DFT results

Within r2SCAN, cubic Pd2SnTb (111) [Fm-3m] is found to have a surface energy per unit area of 1.2 J/m2.
Within PET-MAD, by classical dynamics, cubic C3Sc4 [I-43d] (temperature: 1600) is found to have a mean linear thermal expansion coefficient from 300 to 1600 K by molecular dynamics with a universal interatomic potential of 11.5 ppm/°C.
Within r2SCAN, orthorhombic B2LuRu (210) [Pnma] is found to have a surface energy per unit area of 2.3 J/m2.
cubic GaZr3 [Pm-3m] was studied in PBEsol, where its density equals 7.21 g/cm³ and its N(E_F) equals 0.61 per eV per atom.
GaGeTe [R-3m] was studied in optB88-vdW, where its net magnetization equals 0.0 μB/atom.
monoclinic As2BaP [C2/m] was studied in r2SCAN+rVV10, where its bulk modulus B_0 equals 44 GPa.
The (11-20) surface of AlAsO3 [R-3] was studied in r2SCAN+rVV10, where its semilocal IP equals 6.90 eV and its semilocal EA equals 2.70 eV.
tetragonal Al6CrHf [P4/mmm] was studied in r2SCAN, where its maximum on-site magnetic moment equals 2.78 μ_B, its μ_0M_s equals 0.00 T, its abs(P(E_F)) equals 0.00 % and its energy by which FM order is favored over the best competing order equals -5 meV per magnetic atom.
Within HSE06, triclinic Ca3Ga3N5 [P-1] is found to have a calculated band-gap energy of 3.0 eV.
monoclinic Bi3GaO36Ta12 [Cm] was studied in r2SCANh, where its calculated band-gap energy equals 4.4 eV.
Within r2SCAN, a neutral N-site vacancy (VN) in orthorhombic AlNTa3 [Cmcm] is found to have a total magnetic moment change ΔM upon vacancy formation of 0.00 μ_B.
monoclinic AsNaO5Sn [C2/c] was studied in r2SCAN+rVV10, where its bulk modulus B_0 equals 93 GPa.
Within HSE06 with spin-orbit coupling where it matters, averaged at 300 K, over all directions, monoclinic CuPrS2 [P21/c] (remark: without spin-orbit coupling) is found to have an average hole effective mass (HSE06) of 0.60 m_e.
orthorhombic La2N3Ti [Immm] was studied in r2SCAN, where its density equals 6.43 g/cm³, its energy above the convex hull of competing phases equals 115 meV atom⁻¹ and its E_coh equals 6.04 eV atom⁻¹.
orthorhombic EuPr5 [Cmmm] was studied in r2SCAN (remark: 4f moments left out), where its maximum on-site magnetic moment equals 7.20 μ_B, its μ_0M_s equals 0.40 T, its abs(P(E_F)) equals 43 % and its energy by which FM order is favored over the best competing order equals 50 meV per magnetic atom.
Within r2SCAN+U, at the ground state's structure, orthorhombic GaO6Y3 [Cmc21] is found to have an estimated depth of the Ce³⁺ 5d level below the conduction band edge of 0.08 eV.
Within r2SCAN, the He interstitial (He_i) in tetragonal Ge2NbTi2 [P4/mbm] is found to have a single-atom helium binding energy in the host of -2.63 eV, a relaxation volume of one He interstitial of 5.4 Å^3 and a M_tot(host cell + one He atom) − M_tot(host cell) of 0.00 μ_B.
Within HSEsol, In4GeS4 [Pa-3] is found to have a mean atomic volume of 25 Å^3/atom. Measurements on In4GeS4 (Pa-3) find a volume of 24.75 Å³/atom (diffraction).
Within r2SCAN, orthorhombic PdRb2Se2 [Immm] is found to have a heat of formation of -1.0 eV atom⁻¹.
orthorhombic Ge4Ti5 [Pnma] was studied in r2SCAN, where its bulk modulus B_0 equals 138 GPa.
Within r2SCAN, hexagonal MgN3Ta2 (11-20) [P63/mcm] is found to have an adsorption energy E_ads of F at the r2SCAN level of -2.847 eV.
tetragonal NbSiTi2 (210) [P42/n] was studied in r2SCAN, where its surface energy per unit area equals 2.3 J/m2.
trigonal Cu2GeS4Sr [P3221] was studied in HSE06, where its calculated band-gap energy equals 2.4 eV. Experimentally, Cu2GeS4Sr (trigonal) has a band gap of 2.8 eV.
rock-salt OZr [Fm-3m] (spin polarisation off) was studied in r2SCAN, where its mean atomic volume equals 12 Å^3/atom. Experimentally, OZr (Fm-3m) has a volume of 12.33 Å³/atom (diffraction).